Calculated properties

Heusler Co2FeIn [Fm-3m, #225] by r²SCAN => largest atomic magnetic moment 3.06 μ_B, saturation magnetization 1.22 T, Fermi-level spin polarization magnitude 44 %, min(E_non-FM) − EFM 108 meV per magnetic atom
Zn(OH)Cl [P63mc, #186] by HSE06+D3 (remark: with a line 92% as strong at 768 cm⁻¹) => position of the strongest IR peak (HSE06) 3744 cm⁻¹
Y2MnCo2 [Immm, #71] by r²SCAN => V/N 18.8 Å3/atom
RaNb8O14 [Pbam, #55] by AMSET without the carriers' screening of phonons (r2SCAN's bands fitted to HSE06's, with spin-orbit coupling) => p-type carrier mobility at 600 K computed with AMSET 1 cm2/V·s, peak thermoelectric power factor (PF) for holes calculated with AMSET at 600 K 3.1 μW/(cm K²), S (AMSET, p = 10¹⁹ cm⁻³, T = 600 K) 562 uV/K, figure of merit zT at 600 K and optimal hole doping, using an assumed value of κl 0.18, hole mobility μh at 600 K along the second-highest-mobility axis (AMSET) 1 cm2/V·s, intrinsic hole–polar-phonon scattering rate at 600 K 199.8 per ps
Sr2F5 [R3m, #160] by r²SCAN => shear modulus G 31 GPa, Young's modulus E 80 GPa
Pr2Pt2In(211) slab [P4/mbm, #127] by PBEsol => surface formation energy 1.08 J/m^2
YB12 (yttrium dodecaboride) [Fm-3m, #225] by r2SCAN with the coupling to phonons => linear specific heat coefficient γel (r2SCAN, incl. any SOC correction) 2.92 mJ/(mol K²)
Hf2AuAl3 [R-3m], (0001) surface by r2SCAN+rVV10 => surface formation energy 2.12 J/m^2
Zr5Sn2C3 [R-3m, #166] by the Boltzmann equation for a metal (r2SCAN, scaled by Ziman's formula, with PBEsol's spin-orbit correction) => Ziman resistivity ρe-ph at T = 77 K (r²SCAN plus SOC correction, if any) 2.49 μΩ·cm
RbNaTiO3 [C2/c] by HSE06 => magnetization M 0.00 μB/atom
ScMoO4 [Pbcn, #60] by r2SCAN0 => V/N 11.3 Å3/atom
HfMn6Ge6(0001) slab [P6/mmm, #191] by r²SCAN => E_vac − EF 5.06 eV
CaCoTi(AsO4)3 [R3c, #161] by Boltzmann equation in r2SCAN+U (remark: without scattering by spins) => lattice thermal conductivity anisotropy κ_max/κ_min at 300 K (r2SCAN+U, BTE) 1.05, r2SCAN+U BTE phonon thermal conductivity κph in the direction of poorest heat conduction at 300 K 1.45 W m⁻¹ K⁻¹, average lattice thermal conductivity at 300 K (r2SCAN+U) 1.50 W m⁻¹ K⁻¹
SnSbSe3 [R3m, #160], wavelength: 633, thickness: 10 by r2SCAN+rVV10, from the optical spectrum => plasma frequency of the conduction electrons 3.07 eV
LiPr4IrO8 [Cmmm] by HSE06 (remark: 4f levels left out) => calculated smallest direct gap 1.65 eV
CuAlSnSe4 [I-4, #82] by HSE06 => calculated smallest direct gap 1.77 eV, density ρ 4.91 g/cm³, energy relative to the most stable decomposition products 5 meV atom⁻¹
Ti3Sn7O20 [Cmmm, #65] by HSE06, on the structure from r2SCAN, of the electrons alone, at long wavelengths => index of refraction calculated with HSE06 2.104, HSE06 birefringence 0.135
Ga2BiP [I-42d, #122], temperature: 300, grain: 20, mass of: Bi, mass: 127.6 by Boltzmann equation in the hybrid HSE06, with Bi's mass set to 127.6 (remark: k-mesh untested) => average κL at 300 K (HSE06 BTE, one element's mass modified) 15.91 W m⁻¹ K⁻¹, maximum directional κ_lat at T = 300 K from the phonon BTE with HSE06 force constants and an artificial mass for one element 16.97 W m⁻¹ K⁻¹, lattice thermal conductivity along the least conductive direction at 300 K (BTE, HSE06, atomic mass of one element changed) 13.78 W m⁻¹ K⁻¹, phonon thermal conductivity anisotropy (highest/lowest direction) at 300 K from the Boltzmann equation in HSE06, with mass substitution on one element 1.23, HSE06-BTE mean phonon thermal conductivity κph at 300 K with no isotope disorder and the mass of one element substituted 16.24 W m⁻¹ K⁻¹, κ_lat(300 K) along the a axis from the BTE with HSE06 force constants and mass substitution on one element 16.97 W m⁻¹ K⁻¹
Ti3Ta2C4 [C2/m], (201) surface by r²SCAN => surface formation energy 2.39 J/m^2
DyAl2Si2 [P-3m1, #164] by r²SCAN => formation energy from the elements -0.42 eV per atom
AuCl2 (gold dichloride) [P-1, #2] by r2SCAN+rVV10 => shear modulus G 5 GPa, Young's modulus E 14 GPa
CsCl-type RuGa by r²SCAN => clean-limit λL (r2SCAN, SOC-corrected where applicable) 32 nm, clean-limit coherence length (r2SCAN, with any SOC correction) 471 nm, r2SCAN λ⟨ω²⟩ with spin-orbit correction where applied 132 meV², electron-phonon-coupling-weighted log-average phonon energy 14.9 meV
KCu2VSe4 [Ama2, #40] by DD-RSH-CAM with spin-orbit coupling => calculated energy by which the lowest direct gap exceeds the band gap with the DD-RSH-CAM functional 0.02 eV
TlAlF4 (thallium tetrafluoroaluminate) [P4/mmm, #123], (001) slab by r2SCAN+rVV10 => surface formation energy 0.33 J/m^2
CdGeN2 [Pna21], (210) surface by r2SCAN+rVV10 => surface formation energy 1.79 J/m^2
Sc6RhTe2 [P-62m, #189] by r²SCAN => V/N 22.0 Å3/atom; vs experimental value: volume 22.00 Å³/atom (diffraction)
TaNb [Pm-3m, #221], spin-orbit: if heavy by the Boltzmann equation for a metal (r2SCAN, scaled by Ziman's formula, with PBEsol's spin-orbit correction) => Ziman resistivity ρe-ph at T = 77 K (r²SCAN plus SOC correction, if any) 3.11 μΩ·cm
Hf5BN4 [I4/m, #87] by isotropic Eliashberg theory in r2SCAN => Tc (isotropic Migdal–Eliashberg) 2.1 K
Cr2F5 (dichromium pentafluoride) [C2/c, #15] by r²SCAN => V/N 12.8 Å3/atom; vs experimental value: volume 12.85 Å³/atom (diffraction)
Sc2GeSe [R-3m, #166] by r²SCAN => bulk elastic modulus 80 GPa
Bi2SeS2 [Pnma, #62], temperature: 600, bands: hse06, carriers: electrons, doping: 19 by strained cells' levels (r2SCAN, without spin-orbit coupling) => conduction-band deformation potential 1.8 eV
SnGe4Te4Se [R3m], temperature: 300 by Boltzmann equation in PBEsol => PBEsol-BTE ⟨κ_lat⟩ at 300 K 2.30 W m⁻¹ K⁻¹, smallest principal value of the PBEsol BTE lattice thermal conductivity tensor at 300 K 1.95 W m⁻¹ K⁻¹, PBEsol-BTE phonon thermal conductivity anisotropy factor (maximum/minimum) at T = 300 K 1.27, PBEsol-BTE average phonon linewidth normalized by frequency at 300 K 2.32 %, interband tunnelling share of κ_lat at 300 K (Boltzmann equation, PBEsol functional) 14.97 %